At the DFT (LDA) level, NbHf2Te6 (P-31c) (remark: doubtful: it includes the strain energy of another functional's geometry) shows an energy relative to the P-31m ordering with 67% unlike pairs of 0.975 meV per atom.
Experimentally, GeO2 (P3121) has a volume of 13.53 Å³/atom (diffraction). According to DFT (PBEsol), alpha-quartz germanium dioxide (P3121) has a volume of 13.6 A^3/atom.
According to DFT (PBEsol), Cd3Be2SSe4 (I-4m2) (-3% biaxial strain in the (001) plane) (remark: doubtful) has a harmonic average of the effective mass of holes over crystal directions of 0.247 m_e.
According to DFT (PBEsol), GaCoLaSi (Cmcm) has an electronic DOS in a window of about ±0.2 eV centered on the Fermi energy of 0.856 states/eV per atom, a Hill-averaged shear modulus GH of 30.82 GPa, an aggregate Young's modulus Y (VRH) of 84.16 GPa, a polycrystalline Poisson's ratio ν (Hill average) of 0.365, a polycrystalline longitudinal elastic wave velocity vl of 4.642 km/s and an aggregate shear-wave velocity VS of 2.138 km/s.
At the vdW-DF2 level, NiAu6Nb (P4/mmm) (remark: doubtful: a missing or small moment may come from starting with too little spin, or none) shows a magnetic moment per atom of 0.00 μ_B/atom.
According to DFT (PBEsol), Ag16RuCo (C2/m) (remark: doubtful) has an average nearest-neighbor distance at the 12-coordinate Ag site of 2.843 Å.
According to DFT (r2SCAN), Hf2Cu2GeSiSb2 (P-4m2) has a bulk modulus B0 of 110 GPa.
As measured, As2Te3 (C2/m) has a volume of 28.47 Å³/atom (diffraction). According to DFT (r2SCAN), arsenic telluride (R-3c) has a volume of 30.5 A^3/atom.
At the rMGGAC level, Pb4CdS5 (I4) shows an effective mass of electrons of 0.25 m_e.
According to PBEsol+D3, MgSnCl6 (R-3) has a c13 of 26.03 GPa, a c33 of 69.62 GPa, a c44 of 26.35 GPa, a polycrystalline Poisson's ratio ν (Hill average) of 0.255, a polycrystalline longitudinal elastic wave velocity vl of 4.556 km/s and an aggregate shear-wave velocity VS of 2.614 km/s.
According to rSCAN, MgBa4O5 (I4/m) has a theoretical electronic band gap of 2.64 eV.
According to hybrid DFT (HSE06), carbon disulfide (P42/mnm) has a theoretical electronic band gap of 3.75 eV.
According to PET-OMat-S (machine-learned potential), CuGaSeTe (R3m) has a c44 of 19.37 GPa, a polycrystalline Poisson's ratio ν (Hill average) of 0.362, a polycrystalline longitudinal elastic wave velocity vl of 3.596 km/s, an aggregate shear-wave velocity VS of 1.673 km/s and a Debye temperature from elastic constants of 189.6 K.
According to rev-vdW-DF2, Bi2CdS4 (R-3m) (-0.75% uniaxial strain along [1-100]) has a harmonic average of the effective mass of holes over crystal directions of 0.894 m_e, an E_strain of 0.332 meV per atom and a σ (uniaxial, tension positive) of -0.534 GPa.
At the vdW-DF-cx level, CdSn2O2I2 (C2/m) shows a bulk modulus B0 of 36 GPa.
At the MVS level, H4FeO2Br2 (C2/m) (spins up-up-down-down) shows a magnetic moment per atom of 0.00 μ_B/atom.